DFT results

KBaScGe2O7 (P-1, #2)
functional: r²SCAN with spin-orbit coupling, ΔSCF scaled to measurement
energy of Pb²⁺'s A band in absorption: 4.96 eV

2H-silicon carbide (P63mc, #186)
functional: r2SCAN
volume: 10.3 Å³ per atom
measured: volume 10.34 Å³/atom (diffraction)

Ni5Bi2As4 (nickel bismuth arsenide) (P-3m1, #164)
functional: r2SCAN
volume: 17.1 Å³ per atom

BeGaAsI (P-3m1, #164)
functional: HSE06+D3
net moment: 0.00 μB per atom

CuAlTe2 (Pmc21)
functional: r²SCAN+D4
density: 5.31 g/cm³
energy above competing phases: 11 meV/atom
measured: CuAlTe2 (chalcopyrite, I-42d): density 5.5 g/cm³

intermetallic YRhIn (P-62m, #189)
functional: r2SCAN
energy of formation: -0.83 eV per atom

TlBaOBr (Pmmn, #59)
functional: rev-vdW-DF2
net moment: 0.00 μB per atom

RaNi2Si2 (radium nickel silicide) (Cmcm, #63), (0 0 1) surface, no spin
functional: r²SCAN+rVV10
work function: 1.79 eV

SrPd2As2 (strontium palladium arsenide) (I4/mmm, #139), (1 1 6) surface
functional: r2SCAN
work function: 3.64 eV

MnI2 (P-3m1)
functional: r²SCAN+rVV10
energy of formation: -0.81 eV per atom
measured: formation enthalpy -59.3 kcal/mol (298 K)

Mg2GaSbO6 (R3, #146)
functional: r²SCAN+rVV10
hole mass in the heaviest direction: 3.73 mₑ
holes' distance to the next band at their edge: 0.17 eV
electrons' least distance to the next band, among the states near their edge: 4.35 eV
holes' least distance to the next band, among the states near their edge: 0.03 eV

thallium(III) phosphate (Pnma, #62)
functional: r2SCAN
volume: 13.4 Å³ per atom
measured: TlPO4 (Cmcm): volume 12.73 Å³/atom (diffraction)

ordered ZnTe0.5Se0.5 (P-4m2, #115)
functional: HSE06+D3
calculated band gap: 2.03 eV
measured: ZnTe0.5Se0.5 (alloy, F-43m): band gap 2.3 eV

(1 1 4) D023-ZrGa3 surface (I4/mmm, #139)
functional: r2SCAN
surface energy: 1.15 J/m²

intermetallic DyScNi4 (F-43m, #216)
functional: r2SCAN
density: 8.68 g/cm³
energy above competing phases: 8 meV/atom
states at Fermi level: 0.49 per eV per atom

Si with 1.5×10¹³ cm⁻³ Ga at +0.42% strain
functional: effective-mass theory with HSE06 parameters and dopant level
remark: the next with an even envelope
splitting to the next level: 30.8 meV

Pt5InP (platinum indium phosphide) (P4/mmm, #123)
functional: r2SCAN
volume: 15.8 Å³ per atom

(1 0 0) LaBi2O4I surface (P4/mmm, #123)
functional: r²SCAN+rVV10
semilocal ionisation energy: 5.32 eV
semilocal electron affinity: 3.69 eV

intermetallic LaCuBi2 (P4/nmm, #129)
functional: r2SCAN
energy of formation: -0.64 eV per atom

thallous fluoride (Pbcm, #57)
functional: vdW-DF-cx
exfoliation energy: 17.7 meV/Å²

Ge with 50% Si, doped with 10^19.6 cm⁻³ Ga, grown at 720 °C
functional: VASP (PBEsol with hybrid band edges)
log10 of the holes per cm³: 19.60
acceptor level: 0.0256 eV
supersaturation: -0.138 eV

BaW2S7 (barium tungsten sulfide) (C2, #5)
functional: r²SCAN+rVV10
net moment: 0.00 μB per atom

(2 0 -1) intermetallic Ba2Pd2In surface (C2/c, #15)
functional: r2SCAN
work function: 2.71 eV

Na2MgCl4 (Pbam)
functional: r2SCAN
hole self-trapping energy: 1.01 eV
depth of the self-trapped hole's level: 2.95 eV